DFT results

According to r2SCAN with independent particles and G0W0's gap, where absorption reaches 1 per μm, tetragonal cadmium diphosphide (r2SCAN-optimized structure) (remark: by direct transitions alone, 0.32 eV above the indirect gap) has a calculated optical gap of 2.53 eV. Measurements on CdP2 (P43212) find a band gap of 2.02 eV (single crystal, 293 K).
At the r2SCAN with independent particles and HSE06's gap, where absorption reaches 1 per μm level, trigonal Mn₂ZnAs₂ (P-3m1) (r2SCAN-optimized structure) (remark: by direct transitions alone, 0.18 eV above the indirect gap) shows a calculated optical gap of 1.26 eV.
According to G0W0 and the Bethe-Salpeter equation, for the lowest exciton, which may be dark or indirect, beta-cadmium tellurite (r2SCAN-optimized structure) has a calculated optical gap of 3.91 eV. In the lab, CdTeO3 (phase not stated) shows a band gap of 3.9 eV (direct).
According to r2SCAN+U+rVV10 with independent particles and HSE06's gap, where absorption reaches 1 per μm, tetragonal vanadyl molybdate (VMoO₅) (P4/n) (structure optimized with r2SCAN+rVV10+U) has a calculated optical gap of 3.24 eV. Experimentally, it has a band gap of 1.6 eV (photoacoustic spectroscopy).
According to r2SCAN with independent particles and HSE06's gap, where absorption reaches 1 per μm, orthorhombic Ba₅(BO₃)₃F (Pnma) (r2SCAN-optimized structure) has a calculated optical gap of 6.31 eV. When Ba5(BO3)3F (Pnma) is measured, the optical gap is 5.42 eV (orthorhombic, Sr5(BO3)3F type, single crystal, 80 K, optical absorption).
At the G0W0 and the Wannier-Mott model, for the lowest exciton, which may be dark or indirect level, paraelectric antimony sulfoiodide (r2SCAN+rVV10 optimized structure) (remark: estimated for the indirect exciton, with the direct one at 2.51 eV, and with the binding by the Wannier–Mott model) shows a calculated optical gap of 2.42 eV. Measurements on SbSI (Pnma) find a band gap of 1.88 eV.
According to r2SCAN+rVV10 with independent particles and G0W0's gap, where absorption reaches 1 per μm, rock-salt sodium bromide (r2SCAN+rVV10 optimized structure) has a calculated optical gap of 7.31 eV. Measurements on NaBr (Fm-3m) find a band gap of 7.1 eV.
According to G0W0 and the Wannier-Mott model, for the lowest exciton, which may be dark or indirect, defect chalcopyrite zinc gallium selenide (I-4) (r2SCAN-optimized structure) (remark: with the binding by the Wannier–Mott model) has a calculated optical gap of 2.86 eV. In the lab, it shows a band gap of 2.2 eV (defect chalcopyrite, 298 K, approximate).
According to r2SCAN+rVV10 with independent particles and HSE06's gap, where absorption reaches 1 per μm, Cs3Sb2Br9 (P-3m1) (on the r2SCAN+rVV10 structure) has a calculated optical gap of 2.43 eV. Experimentally, it has an optical gap of 2.52 eV (powder, absorption edge).
According to r2SCAN with independent particles and HSE06's gap, where absorption reaches 1 per μm, Pb2VO2(SeO3)2Cl (P21) (on the r2SCAN structure) (remark: by direct transitions alone, 0.58 eV above the indirect gap) has a calculated optical gap of 3.06 eV. Measurements on Pb2VO2(SeO3)2Cl (monoclinic) find a band gap of 2.41 eV.
According to G0W0 and the Bethe-Salpeter equation, for the lowest exciton, which may be dark or indirect, rhombohedral RbTbSe₂ (R-3m) (r2SCAN+rVV10 optimized structure) (remark: estimated for the indirect exciton, with the direct one at 3.93 eV; 4f levels left out) has a calculated optical gap of 3.16 eV.
According to G0W0 and the Wannier-Mott model, for the lowest exciton, which may be dark or indirect, rock-salt lead telluride (Fm-3m) (r2SCAN+rVV10 optimized structure) (remark: with the binding by the Wannier–Mott model) has a calculated optical gap of 1.24 eV. Experimentally, it has a band gap of 0.19 eV (rock salt, 4 K, earlier experiment).